Simulation summary

formula  symmetry  system  measured  theory  remark  calculated electronic band gap [eV]
ordered CsBr<sub>0.75</sub>I<sub>0.25</sub>  Cmmm, No. 65  -  -  LC-ωPBE  -  9.9
CdMg<sub>2</sub>O<sub>3</sub>  Immm, No. 71  -  -  r²SCAN+D3(BJ)  -  2.5
Sb2S3  R-3m  -  Sb2S3 (Pnma): band gap = 1.78 eV (298 K, direct)  MN12-SX  -  1.0
As<sub>4</sub>B<sub>2</sub>Ga<sub>3</sub>N  R3m, No. 160  -  -  HSE03  -  0.0
GaInN<sub>6</sub>Sc<sub>4</sub>  C2/m, No. 12  -  -  HSE06  -  2.2
Ge<sub>2</sub>N<sub>2</sub>O  Cmc2<sub>1</sub>, No. 36  -1% axial strain in the [010] direction  -  HSE06  -  4.4
LaMg<sub>2</sub>P<sub>3</sub>Zn  P6<sub>3</sub>/mmc, No. 194  -  -  HSE06  -  1.1
AuInNiPd  Pmmm, No. 47  -1% (001) biaxial strain  -  HSE06  -  0.0
ordered GeS<sub>1.5</sub>Se<sub>0.5</sub>  Pm, No. 6  +2% (100) biaxial strain  -  B1WC  -  1.1
O<sub>4</sub>Sn<sub>3</sub>  P2<sub>1</sub>/c, No. 14  +2% axial strain in the [001] direction  O4Sn3 (P21/c): band gap = 2.46 eV (powder, nanostructure, UV-vis diffuse reflectance)  LDA  -  1.6
GaAl3Sb4  Pmm2  -  -  MN15  -  2.5
Ac<sub>2</sub>O<sub>3</sub>  P-3m1, No. 164  at p = 4 GPa  -  PBEsol+SOC  -  3.6
Al<sub>2</sub>In<sub>3</sub>P<sub>3</sub>Sb<sub>2</sub>  R3m, No. 160  cell parameters taken from In<sub>3</sub>Al<sub>2</sub>P<sub>3</sub>As<sub>2</sub>  -  TASK  -  0.7
AsSb<sub>2</sub>Se  C2/m, No. 12  -  -  BEEF-vdW  -  0.0
ordered RbCl<sub>0.5</sub>Br<sub>0.5</sub>  P4/mmm, No. 123  -  -  HSE06  -  5.7
C<sub>3</sub>PbSi<sub>3</sub>Sn  Pm, No. 6  cell parameters taken from GeSi<sub>3</sub>C<sub>3</sub>Sn  -  LDA  -  0.0
Heusler Co<sub>2</sub>FeGa  -  -  band gap = 0 eV (metallic, no gap)  LDA  -  0.0
S<sub>4</sub>SnTi  P3m1, No. 156  -2% (0001) biaxial strain  -  HISS  -  1.4
InSc<sub>2</sub>Zr  P4/mmm, No. 123  -  -  SOGGA  -  0.0
tetragonal O<sub>3</sub>PbTi  P4mm, No. 99  +1.5% strain along the [110] axis, no transverse cell relaxation  -  HSE06  -  3.0
Zr3Si4C7  R3m  -  -  HSE06  -  1.4
AlBa<sub>2</sub>BiO<sub>6</sub>  Fm-3m, No. 225  -  -  rMS-RPBEl  -  0.0
AlBN2  P3m1  at 10 GPa  -  WC  -  4.0
M-O<sub>4</sub>TaY  -  +3% axial strain in the [100] direction  unstrained O4TaY (C2/c): optical gap = 5.0 eV (single crystal, absorption edge from Tauc plots of polarized transmittance)  PBE0  -  6.7
HfZrSbN  P-6m2  -  -  LAK  -  0.0
InN  F-43m, No. 216  -1.6% (001) biaxial strain  unstrained InN (zincblende, F-43m): band gap = 0.61 eV (direct)  HSE06  -  0.5
InSc<sub>2</sub>Te<sub>2</sub>Y  P4mm, No. 99  +1.6% (001) biaxial strain  -  HSE06  -  0.0
SiC  Pmm2  -  SiC (6H, P63mc): band gap = 3.03 eV (300 K)  evGW0@PBEsol  -  1.3
S<sub>4</sub>Se<sub>2</sub>Sn<sub>2</sub>Zr  P3m1, No. 156  -1.5% axial strain in the [11-20] direction  -  rVV10  -  0.4
Hg<sub>3</sub>STe<sub>4</sub>Zn<sub>2</sub>  Cm, No. 8  -  -  r²SCAN+D3(BJ)-ATM  doubtful: the gap is so narrow that the bands may be crossed or inverted  0.1
Bi<sub>2</sub>BrISe<sub>2</sub>  Pm, No. 6  +0.8% axial strain in the [001] direction  -  DD-r²SCANH  -  2.2
Ag<sub>2</sub>F<sub>6</sub>RbRh  R-3, No. 148  +0.8% (11-20) biaxial strain  -  WC  -  1.6